First-principles data

DFT-r2SCAN gives TlTaS3 (space group Pnma, no. 62) an a of 9.343 angstrom, a lattice parameter b of 3.524 angstrom and a c-axis length of 14.469 angstrom. Measurements on it find a = 9.228, b = 3.503, c = 14.209 Å (diffraction, on the paper's own axes).
rVV10 predicts that ScOs2 (space group P63/mmc) has an a of 5.261 angstrom and a c-axis length of 8.594 angstrom. In experiments on ScOs2 (P63/mmc), a = 5.179, c = 8.484 Å (C14).